Calculations on NbRu₂ [I4/mmm, #139] with r2SCAN+SOC yield a density of states within about 0.2 eV of the Fermi energy of 0.733 states/eV per atom and a mean Fermi velocity ⟨vF⟩ of 4.606 10⁵ m/s.
Calculations on wurtzite boron phosphide (-2.4% isotropic strain within the (11-20) plane) with WC yield an energy difference ΔE with respect to the unstrained lattice of 20.82 meV/atom and a mean in-plane normal stress in the tension-positive convention of -11.93 GPa.
With LDA, we obtain for B2 MgRh a density of states within about 0.4 eV of the Fermi energy of 0.790 states/eV per atom.
With PBEsol, we obtain for ordered Hf₀.₂₅Zr₀.₇₅N [P4/mmm, #123] a density of states within about 0.2 eV of the Fermi energy of 0.308 states/eV per atom, a G_VRH of 162.2 GPa, a Hill Young's modulus EH of 406.1 GPa, an elastic stiffness c11 of 473.8 GPa, an elastic stiffness c12 of 230.1 GPa and an elastic stiffness c13 of 110.9 GPa.
Calculations on BaGaGeH [P3m1, #156] with PET-OMAD-S (machine-learned potential) yield a V/N of 20.6 Å³ per atom.
Calculations on PbZnSe₂ [P-4m2, #115] with LDA yield a V/N of 28.5 Å³ per atom.
Calculations on cubic rhenium trioxide (-1.2% isotropic strain within the (001) plane) with PBE yield a mean Fermi velocity ⟨vF⟩ of 8.951 10⁵ m/s, an energy difference ΔE with respect to the unstrained lattice of 8.580 meV/atom and a mean in-plane normal stress in the tension-positive convention of -8.795 GPa.
With PBE, we obtain for LaGe2 [I4/mmm] a density of states within about 0.2 eV of the Fermi energy of 0.453 states/eV per atom and a mean Fermi velocity ⟨vF⟩ of 6.634 10⁵ m/s.
With rSCAN, we obtain for In₃BP₄ [P-43m, #215] an enthalpy of formation of -0.17 eV/atom.
Calculations on ZnO [F-43m] with PBEsol yield a CBM effective mass of 0.12 m_0. Experimentally, ZnO (P63mc) has an electron mass of 0.3 m_e.
With PBEsol+D3, we obtain for zinc-blende CdTe [F-43m] (-0.5% biaxial strain in the (110) plane) a reciprocal of the direction-averaged inverse hole effective mass of 0.128 m_0. When unstrained CdTe (zincblende, F-43m) is measured, the hole mass is 0.63 m_e (300 K).
With rSCAN, we obtain for AlSb (aluminum antimonide) (-3% strain applied along the [110] axis) a V/N of 29.1 Å³ per atom. When unstrained AlSb (F-43m) is measured, the volume is 28.86 Å³/atom (diffraction).